First-principles data

formula & symmetry & system & theory & remark & result & experimental value \\
\hline
CuAu-ordered In$_{0.5}$Ga$_{0.5}$Sb & - & - & DFT-PBE & - & a-axis length 4.540 Å; c 6.443 Å; crystal density 5.353 g/cm3; average nearest-neighbour interatomic distance 2.754 Å; average distance between In and its 4 nearest neighbours 2.847 Å & - \\
ScAlB$_2$N$_4$ & P3m1, No. 156 & superlattice, 1/1 stacking & DFT-PBEsol & - & average ε$_∞$ 6.491 & - \\
CrNF & Cmmm, No. 65 & - & PBEsol+U & - & magnetic moment per atom 0.7 μB/atom & - \\
MnFeCo2Pt2Ni2 & Pmmm & 1 + 1 superlattice & DFT (LDA) & - & magnetic moment per atom 1.4 μB/atom & - \\
WZ AlAs & - & - & DFT-PBE & - & atomic volume 24 A^3/atom & AlAs (F-43m): volume 22.67 Å³/atom (diffraction) \\
ThBi3 & Pm-3m & - & DFT-r2SCAN & - & atomic volume 30 A^3/atom & - \\
ordered TaAs$_{0.5}$P$_{0.5}$ & Imm2, No. 44 & - & DFT-PBE & - & atomic volume 17 A^3/atom & - \\
TaTiB$_4$ & P6/mmm, No. 191 & superlattice, 1/1 stacking & PET-OMat-S (machine-learned potential) & - & atomic volume 9 A^3/atom & - \\
FeCoNi & P3m1 & - & PET-OMat-S (machine-learned potential) & - & atomic volume 11 A^3/atom & - \\
BiSbSeTe2 & - & sheet, two layers, parallel, Te over Bi & PBE+D3(BJ) & doubtful & CBM depth below vacuum 5.0 eV & - \\
PtPdGe2 & Pmc21 & - & optB86b-vdW & doubtful: it includes the strain energy of another functional's geometry & E$_{form}$ -0.5 eV per atom & - \\
Zn$_2$AlInP$_2$S$_2$ & R3m, No. 160 & superlattice, 1/1 stacking & BLYP & - & m$_e$* 0.13 m₀ & - \\
KLiClI & R3m, No. 160 & - & DFT-PBE & - & E$_{form}$ -1.6 eV per atom & - \\
CaCl2 & - & sheet, two layers, parallel, Cl over Cl & HSE06@PBE & - & theoretical minimum direct energy gap 7.352 eV & - \\
Co$_2$Ni$_2$SiGe$_3$ & P1, No. 1 & superlattice, 2/2 stacking & PET-OMat-S (machine-learned potential) & - & incompressibility 153 GPa & - \\
CuAgAl$_2$Se$_4$ & Pc, No. 7 & superlattice, 2/2 stacking & DFT-PBE & - & average distance between Cu and its 4 nearest neighbours 2.478 Å; average distance between Ag and its 4 nearest neighbours 2.633 Å & - \\